DFT results

Q: What does DFT-HSE06 give for the ordered PbSe<sub>0.5</sub>Te<sub>0.5</sub> (110) surface (I4<sub>1</sub>/amd, no. 141) (d<sub>slab</sub> = 8.9 Å)?
A: The calculated smallest direct gap is 1.552 eV.
When bulk PbSe0.5Te0.5 (alloy, Fm-3m) is measured, the band gap is 0.3 eV (300 K, optical gap).

Q: What does HISS give for a 2D sheet of Al<sub>2</sub>S<sub>2</sub>Se (C2/m, no. 12) (1 layer thick)?
A: The calculated smallest direct gap is 4.104 eV.

Task: estimate the DFT-r2SCAN result for a 2D sheet of NbTlOBr<sub>4</sub> (C2, no. 5) (1 layer thick).
Answer: calculated smallest direct gap 1.810 eV

Q: What does GLLB-SC give for the TiSi<sub>2</sub>C<sub>3</sub> (010) surface (Imm2, no. 44) (d<sub>slab</sub> = 9.6 Å)?
A: The calculated smallest direct gap is 1.283 eV.